First-principles data

In experiments on TiAl (γ, P4/mmm), the bulk modulus is 111 GPa. gamma-titanium aluminide (space group #123) was studied in vdW-DF3-opt2, where its bulk modulus K equals 118 GPa.
As measured, RbSb (P212121) has a volume of 42.17 Å³/atom (diffraction). RbSb (space group #19) was studied in vdW-DF2, where its cell volume per atom equals 46.4 Å³/atom.